Simulation summary

PET-MAD-S 1.6 (machine-learned potential) run on rorisite (CaFCl) finished: cell volume per atom = 17.2 Å3/atom; vs observed: volume 17.23 Å³/atom (diffraction)
LDA run on CSi3 (space group P3m1) finished: density of states N(E) averaged over approximately E_F ± 0.2 eV = 0.215 states/eV per atom, mean Fermi velocity ⟨v_F⟩ = 4.962 10⁵ m/s, polycrystalline shear modulus in the Voigt-Reuss-Hill approximation = 63.11 GPa, Hill Young's modulus E_H = 160.1 GPa, elastic tensor component C11 = 156.9 GPa, elastic tensor component C12 = 59.71 GPa
WC run on GaAl3PAs3 (space group Cm), uniaxial [010] strain of -0.8% finished: direction-averaged hole mass m_h (harmonic mean) = 0.221 m0, total energy per atom referenced to zero strain = 0.517 meV atom⁻¹, uniaxial stress (tension positive) = -0.905 GPa
PBEsol run on InBiNi2O6 (space group R3) finished: cell volume per atom = 10.7 Å3/atom
r2SCAN run on TiCoNi2Si8 (space group Cmmm) (remark: doubtful: it includes the strain energy of another functional's geometry) finished: ΔE_f = -0.23 eV/atom
PET-OMat-S (machine-learned potential) run on PtCoCuAl (space group P4mm) finished: polycrystalline shear modulus in the Voigt-Reuss-Hill approximation = 56.62 GPa, Hill Young's modulus E_H = 152.5 GPa, elastic tensor component C11 = 196.5 GPa, elastic tensor component C12 = 144.1 GPa, elastic tensor component C13 = 156.2 GPa, elastic tensor component C33 = 185.7 GPa
EAM (force field) run on W2Mo5 (space group C2/m), uniaxial [001] strain of -1.5% finished: total energy per atom referenced to zero strain = 3.991 meV atom⁻¹, uniaxial stress (tension positive) = -5.404 GPa
HSE06@PBE run on CaSn3O4, 2D sheet (remark: doubtful) finished: electron affinity χ = 3.09 eV
PBEsol run on TiNbN2 (space group P4/mmm), (001) biaxial strain, ε = -1.5% finished: calculated E_gap = 0.00 eV
LDA run on ordered Si0.5Sn0.5 (space group I-4m2), at 6 gigapascals finished: density of states N(E) averaged over approximately E_F ± 0.2 eV = 0.388 states/eV per atom, mean Fermi velocity ⟨v_F⟩ = 12.64 10⁵ m/s
PBE run on Sn2PbSi (space group Pmm2), -0.75% biaxial strain in the (001) plane (remark: doubtful) finished: density of states N(E) averaged over approximately E_F ± 0.2 eV = 0.136 states/eV per atom
PET-OMAD-S (machine-learned potential) run on cubic cesium tribromogermanate finished: cell volume per atom = 32.7 Å3/atom
PBEsol run on Y3Cu2 (space group P63/m), (11-20) biaxial strain, ε = +1% finished: density of states N(E) averaged over approximately E_F ± 0.2 eV = 1.146 states/eV per atom, total energy per atom referenced to zero strain = 0.647 meV atom⁻¹, average in-plane stress (σ_xx + σ_yy)/2 (tensile > 0) = 0.592 GPa
PBE+U run on RbBe3CoF9 (space group P-6c2) finished: ΔE_f = -3.27 eV/atom
r2SCAN run on Ge4Se3S (space group Cmc21) finished: electron effective mass m* = 0.23 m0
MACE-MPA-0 (machine-learned potential) run on ordered Ge0.25Si0.75 (space group C2), (001) biaxial strain, ε = -4.5% finished: cell volume per atom = 21.1 Å3/atom